Calculations on a 2D sheet of In$_6$TeS$_2$Se$_3$ (space group Cm) (2 layers) with HSE06+D3(BJ) yield a calculated E$_g$ (direct) of 1.893 eV and a hole eff. mass (directional harmonic avg.) of 4.754 m₀. Calculations on CuVO3 (space group Cm) with hybrid DFT (HSE06) yield a calculated E$_g$ (direct) of 2.163 eV. Calculations on a 2D sheet of ScSb$_3$Se$_4$Te$_2$ (space group Cm) (1 layer) with rev-vdW-DF2 yield a calculated E$_g$ (direct) of 1.088 eV. With hybrid DFT (HSE06), we obtain for Si$_2$Se (space group Cmcm) a calculated E$_g$ (direct) of 0.548 eV. Calculations on a (001)-oriented GaAgOS surface (space group P2$_1$/c) (11.6 Å film) with hybrid DFT (HSE06) yield a calculated E$_g$ (direct) of 2.845 eV. Calculations on the (111) surface of ceria (CeO2) (space group Fm-3m) (12.5 Å film) with HSEsol yield a calculated E$_g$ (direct) of 3.645 eV. In the lab, bulk CeO2 (cubic fluorite, Fm-3m) shows a smallest direct gap of 3.27 eV (powder, UV-vis absorption). Calculations on a (010)-oriented CuScSrTe$_3$ surface (space group P2$_1$/m) (10.5 Å film) with HSEsol yield a calculated E$_g$ (direct) of 1.319 eV. Calculations on the (010) surface of TlCdBr3 (space group Pnma) (6.1 Å film) with N12 yield a calculated E$_g$ (direct) of 3.407 eV. Calculations on the (110) surface of Y3CuO6 (space group P-1) (8.6 Å film) with HISS yield a calculated E$_g$ (direct) of 2.993 eV. With BEEF-vdW, we obtain for a slab model of the (11$\bar{2}$0) surface of ordered Ga$_{0.75}$Al$_{0.25}$P$_{0.25}$Sb$_{0.75}$ (about 8 Å thick (on the ordered crystal's own axes), with As for the outermost Sb) a calculated E$_g$ (direct) of 1.434 eV. With HSEsol, we obtain for a (010)-oriented TlF$_3$ surface (space group Pnma) (10.6 Å film) a calculated E$_g$ (direct) of 3.463 eV. Calculations on a (100)-oriented MgRb$_2$ClBr$_3$ surface (space group Immm) (12.5 Å film) with hybrid DFT (HSE06) yield a calculated E$_g$ (direct) of 4.952 eV. With HISS, we obtain for a (11$\bar{2}$0)-oriented SnPb$_2$STe$_2$ surface (space group P3m1) (6.6 Å film) a calculated E$_g$ (direct) of 1.288 eV. Calculations on a (100)-oriented ordered SrSe$_{0.8}$Te$_{0.2}$ surface (space group I4/m) (5.0 Å film) with hybrid DFT (HSE06) yield a calculated E$_g$ (direct) of 3.204 eV. With hybrid DFT (HSE06), we obtain for a (100)-oriented Sn$_4$CdTe$_5$ surface (space group I4/mmm) (8.8 Å film) a calculated E$_g$ (direct) of 0.952 eV. With vdW-DF2, we obtain for Pb$_4$GeTe$_5$ (space group I4) a calculated E$_g$ (direct) of 0.980 eV.